Simulation summary

Within r²SCAN, SrMnSbF (P4/nmm) is found to have a net spin moment of 0.00 Bohr magnetons per atom.
hafnium orthosilicate (P63mc) was studied in r2SCAN+rVV10, where its average electron effective mass equals 0.64 m_e.
Within GGA-PBE, SrSnHfZrO6 (R3m) (under biaxial strain of -0.5% in the (0001) plane) (remark: doubtful) is found to have an average electron effective mass of 0.90 m_e.
ZrNbSi2 (Pmmm) was studied in PET-OMat-S (machine-learned potential), where its lowest optical phonon frequency at Γ (imaginary shown as negative) equals -107.8 cm⁻¹.
Hf3Ge3N8 (R-3m) was studied in PET-OMAD-S (machine-learned potential), where its polycrystalline shear modulus in the Voigt-Reuss-Hill approximation equals 123.2 GPa, its Hill-averaged Young's modulus equals 310.6 GPa, its elastic stiffness c11 equals 394.9 GPa, its elastic stiffness c12 equals 125.7 GPa, its elastic stiffness c13 equals 115.7 GPa and its elastic stiffness c33 equals 440.1 GPa.
SnSi3CGe3 (Cm) was studied in GFN1-xTB (tight binding) (remark: without LO-TO splitting), where its highest-frequency Γ mode without LO–TO splitting equals 633 cm⁻¹.
VHfCN (R3m) was studied in r²SCAN, where its density of states within about 0.2 eV of the Fermi energy equals 0.439 states/eV per atom and its average Fermi velocity equals 4.087 10⁵ m/s.
ordered In0.25Al0.75P0.5As0.5 (Pm) (+2.4% biaxial strain parallel to (001), zero out-of-plane strain) was studied in PBE+D3(BJ) (remark: doubtful), where its average electron effective mass equals 0.20 m_e.
When MnSnO3 (R-3) is measured, a = 5.359, c = 14.505 Å (diffraction). ilmenite-type MnSnO3 (R-3) was studied in GGA-PBEsol, where its length of lattice vector a equals 5.360 Å, its lattice constant c equals 14.40 Å, its calculated density equals 6.163 g/cc and its nearest-neighbor distance averaged over all atoms equals 2.064 Å.
PbCdTe2 (R-3m) was studied in GGA-PBEsol, where its calculated density equals 7.926 g/cc, its nearest-neighbor distance averaged over all atoms equals 3.068 Å, its length of lattice vector a equals 4.407 Å, its lattice constant c equals 21.48 Å and its ⟨d⟩ from the Te site to its 6 NNs equals 3.114 Å.
V2GeO5 (Cmc21) was studied in PBE+U, where its maximum local spin moment equals 1.890 μB.
In experiments on unstrained HfO2 (monoclinic, P21/c), the smallest direct gap is 5.61 eV (powder, 300 K, diffuse reflectance). baddeleyite-type hafnium dioxide (-1% [001] uniaxial strain) was studied in HSE06@PBE, where its theoretical min. direct gap equals 6.014 eV.